Calculated properties

Measurements on SrMoO4 (I41/a) find a volume of 14.71 Å³/atom (diffraction). We ran PBE+U on tetragonal strontium molybdate and found that its volume per atom is 15 Å^3/atom. In experiments on FeTe (P63/mmc), the volume is 17.67 Å³/atom (diffraction). We ran PBE0 on tetragonal FeTe (P4/nmm) and found that its volume per atom is 30 Å^3/atom. When BaFeF4 (Cmc21) is calculated with r2SCAN, with HSE06's ε∞, the εs is 10. We ran r2SCAN+rVV10 on CsCl-type cobalt aluminide and found that its cohesive energy per atom is 4.90 eV per atom. When titanium nitride is calculated with PET-OMAD, harmonic, on a structure that the potential relaxed and DFT didn't, the Γ-point TO mode frequency is 534 cm-1. We ran vdW-DF3-opt2 on orthorhombic LuNiSi₃ (Cmmm) and found that its longitudinal acoustic velocity (vL) is 5.91 km s⁻¹, its transverse sound velocity vt is 3.52 km s⁻¹ and its Debye characteristic temperature is 461 K. Experimentally, CdGeAs2 (I-42d) has a band gap of 0.53 eV. We ran DFT-HSE06 on chalcopyrite cadmium germanium arsenide and found that its calculated bandgap energy is 0.5 eV. When PbBiO2Cl (Cmcm) is measured, the volume is 19.49 Å³/atom (diffraction). We ran AM05 on orthorhombic PbBiO₂Cl (Cmcm) and found that its volume per atom is 20 Å^3/atom.